Simulation summary

scandium indium aluminum nitride Sc2In3AlN6 (Cmmm, no. 65) by PET-OMAD-S (machine-learned potential) -> volume 11.5 Å³ per atom
CSi3 (C2/m, no. 12) by r²SCAN -> volume 15.0 Å³ per atom
platinum(IV) sulfide (P6_3mc, no. 186) by rVV10 -> volume 19.8 Å³ per atom [observed: PtS2 (P-3m1): volume = 18.26 Å³/atom (diffraction)]
PdSe2Br6 (P-1, no. 2) by MACE-MPA-0+D3(BJ) (machine-learned potential) -> volume 31.4 Å³ per atom
indium gallium aluminum arsenide In2GaAlAs4 (R3m, no. 160) by HSE -> volume 25.6 Å³ per atom
Ta3AlB8 (P6/mmm) by r²SCAN -> volume 9.0 Å³ per atom
intermetallic HfZrInGa (P4mm, no. 99) by SevenNet-l3i5 (machine-learned potential) (remark: doubtful: it relaxed to a cell whose proportions differ from the given one's by over 8%) -> volume 20.2 Å³ per atom
intermetallic Zr2RuIn (P4/mmm, no. 123) by r²SCAN -> volume 19.9 Å³ per atom
BaAsH (P2_1/m, no. 11) by GGA-PBEsol -> volume 25.1 Å³ per atom
A15 Nb3Ir, -0.5% isotropic strain within the (001) plane by GGA-PBEsol -> volume 16.6 Å³ per atom [observed: unstrained Nb3Ir (Pm-3n): volume = 16.89 Å³/atom (diffraction)]
rubidium tetrachlorocadmate (I4/mmm, no. 139) by PET-MAD-S 1.6 (machine-learned potential) -> volume 31.5 Å³ per atom
Mg4ZnS4Te (I-4, no. 82) by LC-ωPBE -> volume 23.2 Å³ per atom
AuCuInGaTe4 (I-4, no. 82) by HISS+SOC -> volume 29.8 Å³ per atom
PbAl2Si2O8 (P-3, no. 147) by MACE-MPA-0 (machine-learned potential) -> volume 14.4 Å³ per atom
LuFClI (R3m) by SevenNet-l3i5+D3(BJ) (machine-learned potential) -> volume 23.1 Å³ per atom
intermetallic Nb4W (P-1, no. 2) by HSE12s -> volume 17.3 Å³ per atom
Cs4CuAg3Po4 (I-42m) by PET-MAD-S 1.6 (machine-learned potential) -> volume 37.1 Å³ per atom
Ge2AlGa3O8 (P1) by MACE-MPA-0 (machine-learned potential) -> volume 15.3 Å³ per atom
barium copper silicide BaCu2Si (Pmmn, no. 59) by optB88-vdW -> volume 21.3 Å³ per atom
intermetallic RhSn2 (I4/mcm, no. 140), +2% isotropic strain within the (110) plane by MACE-MPA-0 (machine-learned potential) -> volume 20.7 Å³ per atom [observed: unstrained RhSn2 (I4/mcm): volume = 19.25 Å³/atom (diffraction)]
infinite-layer CaCuO2 by GGA-PBEsol -> volume 11.5 Å³ per atom
SrCaSb (I4/mmm) by r²SCAN+rVV10 -> volume 34.1 Å³ per atom
intermetallic NiAg2Cu3 (P2/m, no. 10) by r²SCAN -> volume 13.2 Å³ per atom
Ta2ZrMoC4 (Pmmm) by BEEF-vdW -> volume 11.4 Å³ per atom